Computed values

Crystal & Space group & Functional & Result & experimental value \\
\hline
Mg$_{3}$Si$_{2}$ & P4/mbm, #127 & r2SCAN & enthalpy of formation -0.06 eV/atom & - \\
LiTlSe$_{2}$ & I-42d, #122 & HSE06 & theoretical E$_{gap}$ 1.64 eV & - \\
BeAl$_{2}$O$_{4}$ & R-3, #148 & r2SCAN & cell volume per atom 10.3 Å3/atom & BeAl2O4 (Pnma): volume = 8.14 Å³/atom (diffraction) \\
LaPt$_{4}$In & F-43m, #216 & r2SCAN & modulus of elasticity in shear 50 GPa; Young's modulus E 136 GPa & - \\
GdCu$_{16}$Cd$_{8}$Sn$_{7}$Te$_{23}$S$_{8}$I & P1, #1 & r2SCAN+rVV10 & compression modulus 53 GPa & - \\
thenardite (Na2SO4) & Fddd & HSE06 & theoretical E$_{g}$ (direct) 7.30 eV & - \\
Rb$_{3}$RhIrI$_{9}$ & P-6m2, #187 & vdW-DF-cx & cell volume per atom 37.8 Å3/atom & - \\
bcc Fe & Im-3m & r2SCAN & enthalpy of formation 0.00 eV/atom & - \\